At the hybrid DFT (HSE06) level, MnGeBr4 [C2/m] (on the lattice of MnGeCl4) shows a largest single-site spin moment (m_max) of 4.599 μB.

According to r2SCAN+SOC, CuSO4 [I-4] has a largest single-site spin moment (m_max) of 0.698 μB and a largest orbital moment magnitude on any atom of 0.090 μB. Experimentally, CuSO4 (Pnma) has an ordered moment of 0.83 μB (for Cu, 4.2 K).

At the DFT-PBEsol level, Ba2FeCuO4 [C2/m, #12] (at 4.5 GPa) shows a largest single-site spin moment (m_max) of 2.315 μB.

At the N12 level, MnAs2O6 [P-31m, #162] (constrained to the MnSb2O6 lattice) shows a largest single-site spin moment (m_max) of 4.497 μB.

According to rSCAN, Rb2MnBr4 [I4/mmm, #139] (constrained to the Rb2MnCl4 lattice) has a largest single-site spin moment (m_max) of 4.380 μB.

At the DFT-PBEsol level, a sheet of PuBr3 shows a largest single-site spin moment (m_max) of 4.768 μB.

At the hybrid DFT (HSE06) level, molysite (FeCl3) (remark: not the ground state) shows a largest single-site spin moment (m_max) of 4.166 μB. Experimentally, it has an ordered moment of 4.3 μB (for Fe, 4.2 K).

According to DFT-PBEsol, ErScP2O8 [I-4m2, #119] has a largest single-site spin moment (m_max) of 2.874 μB.

According to PBEsol+SOC, Ba2LuRuO6 [Fm-3m, #225] has a largest single-site spin moment (m_max) of 1.824 μB and a largest orbital moment magnitude on any atom of 0.044 μB. As measured, it has an ordered moment of 2.43 μB (powder, for Ru, 5 K, elastic neutron scattering).

According to DFT (r2SCAN), NiBiF5 [C2/c, #15] (spin-parallel state) has a largest single-site spin moment (m_max) of 1.767 μB.

At the DFT (r2SCAN) level, CrSO4 [C2/c] shows a largest single-site spin moment (m_max) of 3.742 μB and a median energy of optical excitations of 11.33 eV.

At the LDA+U level, MgV2P2O10 [C2/m] (+2% uniaxial strain along [010]) shows a largest single-site spin moment (m_max) of 1.027 μB.

At the r2SCAN+SOC level, HoKSe2 [R-3m, #166] (constrained to the HoTlSe2 lattice) shows a largest single-site spin moment (m_max) of 3.764 μB and a largest orbital moment magnitude on any atom of 0.989 μB.

At the DFT (r2SCAN) level, double perovskite Sr2NiWO6 [I4/m, #87] (under uniaxial strain of +2% in the [001] direction, other dimensions fixed) shows a largest single-site spin moment (m_max) of 1.692 μB. When unstrained Sr2NiWO6 (tetragonal B-site ordered double perovskite, I4/m) is measured, the ordered moment is 1.9 μB (for Ni, 1.5 K, neutron powder diffraction).

According to hybrid DFT (HSE06), NiRuF6 [P312, #149] (uniaxial [1-100] strain of -3%) has a largest single-site spin moment (m_max) of 1.802 μB.

According to hybrid DFT (HSE06), Mo2TiSe6 [P-31m, #162] (constrained to the Zr2TiSe6 lattice) has a largest single-site spin moment (m_max) of 2.081 μB.